With DFT-PBEsol, we obtain for Al8Ni3Rh3Ru2 (space group P4/mmm, no. 123) (+0.5% biaxial strain in the (001) plane) an average DOS within approximately ±0.4 eV of the Fermi level of 0.349 states/eV per atom, a strain energy of 0.722 meV/atom and an average of the two in-plane principal stresses (tension taken as positive) of 1.586 GPa. With DFT-PBEsol, we obtain for Cr2O5Sr (space group P2_1/m, no. 11) a density ρ of 4.471 g cm⁻³, an avg. NN distance r_NN of 1.844 Å, a cell length a of 4.936 Å, a unit cell dimension b of 3.823 Å, a c lattice constant of 10.69 Å and a conventional-cell β of 90.03 °. Calculations on GaSr4Zn3 (space group Pmm2, no. 25) with DFT-r2SCAN yield a cell volume per atom of 31 A^3/atom. Calculations on Co2V3 (space group C2/c, no. 15) with DFT-r2SCAN yield a mean distance between the vanadium site and the 12 closest atoms of 2.588 Å. Calculations on ordered In0.25Al0.75P0.5Sb0.25As0.25 (space group Cm, no. 8) with DFT-HSE06 yield a cell length a of 13.53 Å, a unit cell dimension b of 4.098 Å, a c lattice constant of 7.118 Å, a density ρ of 3.884 g cm⁻³, an avg. NN distance r_NN of 2.434 Å and a conventional-cell β of 99.98 °. With GW (G₀W₀@HSE06), we obtain for BeSeTeZn (space group Pmm2, no. 25) (-3% biaxial strain in the (010) plane, other dimensions held) a calculated lowest direct band-gap energy E_dir of 2.506 eV. With DFT-r2SCAN, we obtain for Al3Cu2Ni2 (space group I4mm, no. 107) (-1.2% biaxial strain in the (001) plane) a cell length a of 2.885 Å, a c lattice constant of 20.18 Å, a density ρ of 6.436 g cm⁻³, an avg. NN distance r_NN of 2.473 Å, a shortest Al–neighbor distance in the first coordination shell of 2.408 Å and a longest Al–neighbour distance in the first coordination sphere of 3.106 Å. Calculations on IrPdSr (space group Imma, no. 74) with DFT (LDA) yield a calculated band gap of 0.0 eV. With r2SCAN+rVV10, we obtain for Sn3S3Se2Te (space group P3m1) (-1.6% biaxial strain in the (0001) plane) (remark: doubtful: the average over energy may be far from the value at the Fermi level itself, and can even change the other way) an average DOS within approximately ±0.2 eV of the Fermi level of 0.138 states/eV per atom. Calculations on CoCuNi (space group P3m1, no. 156) with DFT-PBEsol yield a cell length a of 2.462 Å, a c lattice constant of 6.100 Å, a density ρ of 9.393 g cm⁻³ and an avg. NN distance r_NN of 2.434 Å. Measurements on CoCrFeGe (F-43m) find a saturation moment per atom of 0.75 μB (polycrystal, 5 K, M(H) in a PPMS). Calculations on LiMgPdSn-type CoCrFeGe with TM yield a net magnetic moment μ of 0.8 μB per atom. Calculations on N3Ti2Y (space group I4/mmm, no. 139) (-1% biaxial strain in the (001) plane) with SCAN (remark: doubtful: the average over energy may be far from the value at the Fermi level itself, and can even change the other way) yield an average DOS within approximately ±0.2 eV of the Fermi level of 0.387 states/eV per atom. With DFT-r2SCAN, we obtain for Al2As5GaIn3P (space group Cm, no. 8) a cell volume per atom of 25 A^3/atom. Calculations on ordered Cs0.5Rb1.5ZnSn (space group Pm, no. 6) with DFT-r2SCAN yield a calculated lowest direct band-gap energy E_dir of 0.732 eV. Calculations on C4H8N12S6 (space group P2_1/c, no. 14) with HSE06+D3(BJ) (remark: doubtful) yield a directionally averaged hole effective mass (harmonic mean) of 1.774 m_0. With DFT-PBEsol, we obtain for Si4Ta3Ti2 (space group P2_1/c, no. 14) a cell volume per atom of 15 A^3/atom. Calculations on PbPtSr (space group P-6m2, no. 187) with SCAN+rVV10 (remark: doubtful: it includes the strain energy of another functional's geometry) yield an energy difference ΔE with respect to the P213 phase of -15.84 meV/atom. With DFT (LDA), we obtain for HfSe6VZr (space group R3, no. 146) (remark: doubtful: it includes the strain energy of another functional's geometry) an E_f of -1.1 eV per atom. With HISS, we obtain for C12H12N2Te2 (space group P-1, no. 2) (at 2 GPa) a calculated lowest direct band-gap energy E_dir of 2.170 eV and a directionally averaged hole effective mass (harmonic mean) of 0.920 m_0. With PET-OMat-S (machine-learned potential), we obtain for CrFe5Si2 (space group I4/mmm, no. 139) (remark: without LO-TO splitting) a highest-frequency Γ mode without LO–TO splitting of 409 cm-1. Measurements on La4O12Ti3 (R-3) at ambient pressure find a volume of 12.33 Å³/atom (diffraction). With DFT-r2SCAN, we obtain for La4O12Ti3 (space group R-3, no. 148) (at 6 GPa) a cell volume per atom of 12 A^3/atom. With DFT-r2SCAN, we obtain for SrCaNi2O4 (space group I4/mmm) an average DOS within approximately ±0.2 eV of the Fermi level of 0.482 states/eV per atom, a degree of spin polarisation around E_F of -56.64 % and a highest spin magnetic moment among all atomic sites of 0.754 Bohr magnetons. Calculations on Ba2O6UZn (space group Fm-3m, no. 225) with CHGNet 0.3.0 (machine-learned potential) yield a cell volume per atom of 15 A^3/atom. Calculations on GeO4Zr (space group I4_1/a, no. 88) (-1.5% biaxial strain in the (001) plane) with GLLB-SC yield an average electron effective mass of 0.89 m_0. Calculations on Ge4Si3 (space group C2/m, no. 12) with DFT-r2SCAN yield a cell volume per atom of 22 A^3/atom. Calculations on SrNi2Pb2 (space group I4/mmm) with vdW-DF3-opt2 yield a cell volume per atom of 23 A^3/atom. Calculations on 1T-PtSe2 (space group P-3m1) (+0.75% biaxial strain in the (0001) plane) with r2SCAN+D3(BJ) (remark: without LO-TO splitting) yield a highest-frequency Γ mode without LO–TO splitting of 226 cm-1. Calculations on C3H5NO2 (space group P-1) with rev-vdW-DF2 (remark: doubtful: it includes the strain energy of another functional's geometry) yield an E_f of -0.5 eV per atom. Calculations on Mg8Al (space group I4/mmm) with mBEEF yield an E_f of 0.0 eV per atom. As measured, Ba2BiTaO6 (R-3) has a band gap of 3.2 eV (film, 40 nm, optical absorption). Calculations on Ba2BiTaO6 (space group C2/m) with CAM-B3LYP yield a calculated band gap of 6.4 eV. Calculations on Lu2NbO7Ti (space group Cmcm, no. 63) with DFT-r2SCAN (remark: doubtful) yield a directionally averaged hole effective mass (harmonic mean) of 4.334 m_0. With DFT-HSE06, we obtain for Co2Cu5Ni5 (space group C2/m, no. 12) (on the lattice of Co2Pt5Ni5) an average DOS within approximately ±0.4 eV of the Fermi level of 0.254 states/eV per atom, a degree of spin polarisation around E_F of -9.82 % and a highest spin magnetic moment among all atomic sites of 2.371 Bohr magnetons.